{"formula": "carbon dioxide-III", "sg": "Cmce, orthorhombic", "case": "at 4 gigapascals", "experiment": "CO2 (solid, Pa-3) at ambient pressure: density 1530 kg/m³ (194 K)", "xc": "HSE06+D3", "length of lattice vector a [Å]": 5.047, "lattice constant b [Å]": 4.548, "lattice constant c [Å]": 6.192, "mass density [g/cm^3]": 2.057, "mean nearest-neighbour distance [Å]": 1.160, "minimum first-shell distance around O [Å]": 1.160}
{"formula": "Rb3TaTe4", "sg": "I-43m", "xc": "DD-PBE0", "computed bandgap [eV]": 2.53}
{"formula": "AgCu2O4", "sg": "Imma", "xc": "DFT (LDA)", "electronic density of states near the Fermi level (within about 0.4 eV) [states/eV per atom]": 0.480}
{"formula": "AgZnTe2 (silver zinc telluride)", "sg": "Cm, monoclinic", "xc": "DFT-PBEsol", "volume per atom [A^3/atom]": 28.8}
{"formula": "intermetallic Y2Fe2In", "sg": "Cmmm, orthorhombic", "xc": "hybrid DFT (HSE06)", "bulk modulus B [GPa]": 83}
{"formula": "orthorhombic tungsten phosphide", "case": "+1.5% [010] uniaxial strain", "experiment": "WP (Pnma): a = 5.717, b = 3.238, c = 6.219 Å (diffraction, on the paper's own axes); unstrained WP (MnP type, Pnma): density 12.06 g/cm³ (direct density measurement)", "xc": "DFT (r2SCAN)", "length of lattice vector a [Å]": 5.723, "lattice constant b [Å]": 3.318, "lattice constant c [Å]": 6.183, "mass density [g/cm^3]": 12.15, "mean nearest-neighbour distance [Å]": 2.459, "minimum first-shell distance around W [Å]": 2.459}
{"formula": "YScO4", "sg": "Cm", "case": "-0.5% biaxial strain in the (001) plane", "xc": "DFT (r2SCAN)", "computed bandgap [eV]": 4.11}
{"formula": "SrCu2O2 (strontium copper oxide)", "sg": "I41/amd, tetragonal", "xc": "rigid-ion Morse (force field)", "remark": "doubtful: it relaxed to a cell whose proportions differ from the given one's by over 8%", "volume per atom [A^3/atom]": 13.7}
{"formula": "YMnC2 (yttrium manganese carbide)", "sg": "Cmcm, orthorhombic", "case": "parallel spin configuration", "xc": "HSEsol", "net magnetic moment μ [Bohr magnetons per atom]": 0.48}
{"formula": "Cu2GaMnSe4 (copper gallium manganese selenide)", "sg": "Fmm2, orthorhombic", "xc": "DFT-PBEsol", "net magnetic moment μ [Bohr magnetons per atom]": 0.50}
{"formula": "K3SiH7", "sg": "P4/mbm, tetragonal", "xc": "DFT (r2SCAN)", "enthalpy of formation [eV atom⁻¹]": -0.25}
{"formula": "intermetallic Co4Zn", "sg": "I4/m, tetragonal", "case": "parallel spin configuration", "xc": "DFT-PBEsol", "net magnetic moment μ [Bohr magnetons per atom]": 1.19}
{"formula": "Co2Ag3Al3", "sg": "P4/mmm", "case": "at 7.5 GPa", "xc": "HSEsol", "electronic density of states near the Fermi level (within about 0.2 eV) [states/eV per atom]": 0.259, "degree of spin polarisation around E_F [%]": -14.51, "largest local spin magnetic moment μ_spin [μ_B]": 1.477}
{"formula": "NbW8", "sg": "I4/mmm", "case": "+3% biaxial strain in the (001) plane", "xc": "DFT-PBEsol", "volume per atom [A^3/atom]": 16.5}
{"formula": "Al3Se4 (aluminum selenide)", "sg": "R-3m, rhombohedral", "xc": "rev-vdW-DF2", "electronic density of states near the Fermi level (within about 0.2 eV) [states/eV per atom]": 0.183}
{"formula": "intermetallic LaPd4Zn", "sg": "F-43m, cubic", "xc": "RPA@r2SCAN", "total-energy difference E − E_Cmmm [meV atom⁻¹]": 97.21}
{"formula": "Cs2NaCoC6N6", "sg": "Fm-3m", "xc": "PET-OMat-S (machine-learned potential)", "bulk modulus B [GPa]": 22}
{"formula": "ordered BaZn3.5Cd0.5", "sg": "P-4m2, tetragonal", "case": "+2% [110] uniaxial strain", "xc": "DFT (r2SCAN)", "average Poisson strain [%]": -0.970}
{"formula": "PbSi3 (lead silicide)", "sg": "P-4m2, tetragonal", "xc": "DFT-PBEsol", "enthalpy of formation [eV atom⁻¹]": 0.30}
{"formula": "wolframite-type NiMoO4", "sg": "P2/c", "experiment": "NiMoO4 (C2/m): ordered moment 1.45 μB (for Ni, 1.5 K, neutron powder diffraction)", "xc": "hybrid DFT (HSE06)", "largest local spin magnetic moment μ_spin [μ_B]": 1.732}
{"formula": "ZnInGeN3", "sg": "Cc, monoclinic", "xc": "PET-OMAD-S (machine-learned potential)", "enthalpy of formation [eV atom⁻¹]": -0.21}
{"formula": "intermetallic TiMo2Cu", "sg": "P4mm, tetragonal", "xc": "DFT (LDA)", "electronic density of states near the Fermi level (within about 0.2 eV) [states/eV per atom]": 0.881, "average electron speed at the Fermi level [10⁵ m/s]": 2.582}
{"formula": "Zr4AlSiC2", "sg": "P-6m2, hexagonal", "xc": "SevenNet-l3i5 (machine-learned potential)", "Voigt–Reuss–Hill shear modulus [GPa]": 70.66, "VRH-averaged elastic modulus E [GPa]": 180.1, "elastic modulus C11 [GPa]": 226.4, "elastic modulus C12 [GPa]": 90.58, "elastic modulus C13 [GPa]": 91.87, "elastic modulus C33 [GPa]": 197.3}
{"formula": "LuGe3O6H3", "sg": "R3m, rhombohedral", "xc": "MACE-MPA-0 (machine-learned potential)", "remark": "doubtful: it relaxed to a cell whose proportions differ from the given one's by over 8%", "volume per atom [A^3/atom]": 14.9}